Computed values

## low cristobalite (SiO2), (001) facet, slab thickness = 7.0 Å
HSE06 results
ionization potential (IP): 9.29 eV
measured: SiO2 (amorphous): ionisation energy 9.4 eV

## hexagonal CdS, (11-20) facet, slab thickness = 4.2 Å
PBE results
ionization potential (IP): 6.16 eV
measured: CdS (P63mc): ionisation energy 7.21 eV

## CuCl, slab cut parallel to the (110) plane, ~9 Å thick, outermost Cl replaced by I
MS2 results
ionization potential (IP): 4.67 eV

## Ta2O5 in Pmmn, (010) surface, 6.6 Å film
LDA results
ionization potential (IP): 5.80 eV

## 3R-MoSe2 in R3m, sheet, 2 layers
r²SCAN+D3(BJ) results
remark: doubtful
ionization potential (IP): 5.27 eV

## rhombohedral BiI3 in R-3, sheet, 2 layers
LAK results
ionization potential (IP): 6.60 eV
measured: BiI3 (R-3): ionisation energy 6 eV (film, ultraviolet photoelectron spectroscopy)

## W2S3Se in Cm, sheet, 1 layer
HSE06@PBE results
ionization potential (IP): 5.72 eV

## AlSb in F-43m, cubic, (110) facet, slab thickness = 13.2 Å
PBE results
ionization potential (IP): 4.82 eV
measured: ionisation energy 5.22 eV ((110) face)

## GeSi7 in Cmm2, orthorhombic, (010) facet, H-passivated thin film, t = 14.2 Å
HSE06@PBE results
ionization potential (IP): 4.75 eV

## Ge2Sb2Te5 in Cm, (010) surface, 12.0 Å film
PBEsol results
ionization potential (IP): 4.49 eV

## PtAsF in P3m1, sheet, 1 layer
rev-vdW-DF2 results
remark: doubtful
ionization potential (IP): 6.18 eV

## PbI2, Bi substituting for Pb in a sheet, 1 in 12
HSE06 results
ionization potential (IP): 4.09 eV

## MgZnO2 in R-3m, (11-20) surface, 7.5 Å film
HSEsol results
ionization potential (IP): 5.80 eV

## ZnHgS2 in R3m, rhombohedral, (11-20) facet, slab thickness = 5.9 Å
HSE06@PBE results
ionization potential (IP): 6.51 eV

## MoW2S3Se3 in Cm, monoclinic, two-dimensional structure, 1 layer thick
PBE+D3(BJ) results
remark: doubtful
ionization potential (IP): 5.54 eV

## CdSb in Pbca, orthorhombic, (001) facet, slab thickness = 8.7 Å
PBE results
ionization potential (IP): 4.46 eV

## RuS2 in Pnnm, orthorhombic, (001) facet, slab thickness = 19.8 Å
HSE06@PBE results
ionization potential (IP): 5.45 eV

## Sn2AsPCl2 in Pm, sheet, 2 layers
HSE06+D3(BJ)-ATM results
remark: doubtful
ionization potential (IP): 4.86 eV

## beta-Ge3N4, (0001) facet, slab thickness = 7.8 Å
PBEsol results
ionization potential (IP): 5.98 eV

## In3AsSb2 in Imm2, orthorhombic, (100) facet, slab thickness = 6.9 Å
PBEsol+D3 results
ionization potential (IP): 4.66 eV

## SnSi2Ge3 in P3m1, trigonal, (11-20) facet, H-passivated thin film, t = 8.2 Å
PBE results
ionization potential (IP): 4.59 eV

## TiZrO4 in I-4m2, tetragonal, (100) facet, slab thickness = 7.7 Å
PBE results
ionization potential (IP): 6.71 eV

## Sn3S5Se, two-dimensional structure
PBEsol results
remark: doubtful
ionization potential (IP): 6.64 eV

## BiSnSbSe4, two-dimensional structure
PBE+D3(BJ) results
remark: doubtful
ionization potential (IP): 5.56 eV

## Bi2SeTe2, two-dimensional structure
PBEsol results
ionization potential (IP): 5.43 eV

## wurtzite AlP in P63mc, hexagonal, (10-10) facet, slab thickness = 10.1 Å
LAK results
ionization potential (IP): 6.09 eV

## GaInPSb in R3m, rhombohedral, (11-20) facet, slab thickness = 6.4 Å
PBE+D3 results
ionization potential (IP): 4.92 eV

## AsSbSTe2 in R3m, rhombohedral, two-dimensional structure, 1 layer thick
PBE+D3 results
remark: doubtful
ionization potential (IP): 4.73 eV

## rutile TiO2, (100) facet, slab thickness = 11.5 Å
PBE results
ionization potential (IP): 7.66 eV
measured: TiO2 (P42/mnm): ionisation energy 8.2 eV ((110) face)

## SrBaF2I2 in P21/m, monoclinic, (010) facet, slab thickness = 6.8 Å
PBEsol results
ionization potential (IP): 5.60 eV

## Sb2S3 in Pnma, orthorhombic, two-dimensional structure, 2L
LDA results
ionization potential (IP): 5.50 eV

## GaAlAs2 in Pmn21, (100) surface, 8.0 Å film
PBEsol results
ionization potential (IP): 5.19 eV